RuPBr in P-6m2, hexagonal (at p = 1 GPa) was studied in rVV10, where its cell volume per atom equals 20.7 A^3/atom.
Within WC, MgCdS2 in P3m1 (at 2 GPa) is found to have a cell volume per atom of 23.0 A^3/atom.
BiNaCs2I6 in P4/mmm, tetragonal (P4/mmm ordered phase, 33% dissimilar pairs) was studied in r2SCAN, where its cell volume per atom equals 48.6 A^3/atom.
CoRh in P3m1, trigonal was studied in MACE-MPA-0 (machine-learned potential), where its cell volume per atom equals 12.9 A^3/atom.
full-Heusler Pd2MnGe (ε_biax = +3% in the (001) plane) was studied in PBEsol, where its cell volume per atom equals 14.4 A^3/atom.
Within PBE, Mo3ZrN4 in P2/m, monoclinic is found to have a cell volume per atom of 10.6 A^3/atom.
Within PBE, Ag3Sb in Pm-3m, cubic is found to have a cell volume per atom of 19.8 A^3/atom. Experiment gives Ag3Sb (Pmm2) a volume of 18.69 Å³/atom (diffraction).
Within PBE+U, Hf2FeAuF11 in C2/m, monoclinic is found to have a cell volume per atom of 15.5 A^3/atom.
Within PBEsol, TaSiC2 in P63mc, hexagonal is found to have a cell volume per atom of 12.2 A^3/atom.
Within PBEsol, Ta2LuYO8 in P2, monoclinic (ε_biax = +1.2% in the (010) plane) is found to have a cell volume per atom of 12.1 A^3/atom.
Within LDA, BAl2N2As in I-4m2, tetragonal is found to have a cell volume per atom of 11.7 A^3/atom.
Within PBE, SiGeO4 in P21, monoclinic is found to have a cell volume per atom of 16.1 A^3/atom.
Rb5AgTe3 in P-62m was studied in PBEsol, where its cell volume per atom equals 47.3 A^3/atom.
Within rev-vdW-DF2, TiNb2Se6 in R-3 is found to have a cell volume per atom of 21.5 A^3/atom.
SnCdNa2Se4 in C2/m, monoclinic (ε_biax = -0.75% in the (010) plane) was studied in LDA, where its cell volume per atom equals 22.8 A^3/atom.
Within PBE+U, NiTl2C2O6 in R-3, rhombohedral is found to have a cell volume per atom of 16.1 A^3/atom.